Simulation summary

With DFT-PBEsol, we obtain for Ba4BiTe2I (I4/mmm) (remark: doubtful) a conduction-band effective mass of 0.30 m_0.

Calculations on tetragonal magnesium oxide (#136) with DFT-r2SCAN yield a softest optical mode frequency at q = 0 (negative if unstable) of 108.9 cm-1, a directionally averaged lattice thermal conductivity κL at 300 K of 78.59 W/m·K, a lattice thermal conductivity κ⊥ (normal to c) at 300 K of 70.69 W/m·K, a phonon thermal conductivity along the c-axis at 300 K of 94.37 W/m·K and a directionally averaged lattice thermal conductivity at 300 K without isotope scattering of 85.58 W/m·K. When MgO (Fm-3m) is measured, the thermal conductivity is 40 W/(m K) (ceramic, 293 K, dense), the thermal conductivity is 36 W/(m K) (filler material) and the thermal conductivity is 60 W/(m K) (295 K).

Calculations on half-Heusler CoZrAs (-2.4% equibiaxial strain in (001)) with r2SCAN-L yield a strain energy Es of 20.05 meV/atom and a mean in-plane stress σ∥ (positive = tensile) of -8.090 GPa.

With DFT-HSE06, we obtain for GaAs (P42/mnm) a calculated Eg (direct) of 1.403 eV. In experiments on GaAs (F-43m), the band gap is 1.42 eV (298 K, direct).

With DFT-HSE06, we obtain for Nb2PtAl3 (Cmmm) (-1% biaxial strain in the (001) plane) a DOS within ~0.2 eV of EF of 0.213 states/eV per atom, a strain energy Es of 2.983 meV/atom and a mean in-plane stress σ∥ (positive = tensile) of -3.164 GPa.

With SG4, we obtain for tetragonal LaCo2B2 (lanthanum cobalt boride) (#139) (under an applied pressure of 12 GPa) a cell volume per atom of 11.9 A^3/atom.

Calculations on tetragonal Mg2AgAlTe4 (magnesium silver aluminum telluride) (#121) with MVS yield a hole eff. mass (directional harmonic avg.) of 0.642 m_0.

With DFT-r2SCAN, we obtain for TlInSe (P21/m) a cell volume per atom of 31.2 A^3/atom.